We ran PBEsol on HfZrFe4 [P-6m2, No. 187] and found that its formation energy per atom is -0.33 eV atom⁻¹.
When a neutral vacant Mg site (VMg) in Mg2PtAg [P4/mmm, No. 123] (32-atom cell, from the pure elements) is calculated with WC (remark: doubtful: it includes the strain energy of another functional's geometry), the E_f is 2.27 eV.
Experiment gives bulk PbO (P4/nmm) a smallest direct gap of 2.84 eV (300 K, optical absorption). We ran HSE06@PBE on a sheet of alpha-PbO [P4/nmm] (4 layers) and found that its calculated minimum direct band gap is 2.929 eV.
When In substituting for Hf in CdHfO3 [R3c] (1 in 6) is calculated with LDA (remark: doubtful), the net spin magnetic moment per cell is 0.002 μB and the maximum spin magnetic moment on a single atom is 0.000 μB.
We ran r²SCAN on NiRu3Si8 [Pm-3m] (remark: doubtful: it includes the strain energy of another functional's geometry) and found that its formation energy per atom is -0.30 eV atom⁻¹.
We ran PBE on a (010)-oriented surface of InSbTe3 [Cc, No. 9] (16.3 Å film) and found that its surface energy γ is 0.12 J m-2.
We ran vdW-DF2 on a (0001)-oriented surface of ilmenite CdSnO3 [R-3, No. 148] (20.0 Å film) and found that its electron affinity χ is 5.27 eV.
Measurements on Mo0.5W0.5Se2 (monolayer, P63/mmc) find an optical gap of 1.65 eV (monolayer, 12 K, photoluminescence). When WMoSe4 [P-3m1, No. 164] is calculated with GFN1-xTB (tight binding), the calculated maximum gap around the Fermi energy is 0.970 eV and the calculated ε(lowest unoccupied) − ε(highest occupied) is 0.970 eV.
We ran r²SCAN on a (010)-oriented surface of scotlandite (PbSO3) (8.1 Å film) and found that its avg. NN distance rNN is 1.728 Å, its slab thickness between the outermost nuclei is 7.582 Å and its shortest nearest-neighbor distance is 1.507 Å.
When Zr3CN2 [I4/mmm, No. 139] is calculated with PET-OMat-S (machine-learned potential), the G_VRH is 149.7 GPa, the Young's modulus E in the Hill approximation is 369.8 GPa, the stiffness matrix element C11 is 427.5 GPa, the stiffness matrix element C12 is 163.0 GPa, the stiffness matrix element C13 is 111.3 GPa and the stiffness matrix element C33 is 466.2 GPa.
We ran PBE on a (110)-oriented surface of cubic double perovskite Ba2YTaO6 (12.0 Å film) and found that its ionization potential is 5.21 eV.
When N substituting for O (next to 3 In and 1 Zn) in CdZnIn4O8 [I-4m2] (1 in 16) is calculated with r²SCAN (remark: doubtful), the maximum spin magnetic moment on a single atom is 0.529 μB.
When a (100)-oriented surface of GaAl4P5 [Imm2, No. 44] (7.7 Å film) is calculated with LDA (remark: doubtful: it includes the strain energy of another functional's geometry), the surface energy γ is 1.09 J m-2.
When TaZr3Si4 [Pm, No. 6] is calculated with MACE-MPA-0 (machine-learned potential), the volume per atom is 17.0 A^3/atom.
We ran PET-OMat-S (machine-learned potential) on the (110) surface of CsCl-type LiPd [Pm-3m] (10.4 Å film) and found that its surface energy γ is 1.01 J m-2.
We ran LAK on Y2Ga2AlN5 [Cm] (remark: doubtful: it includes the strain energy of another functional's geometry) and found that its formation energy per atom is -0.94 eV atom⁻¹.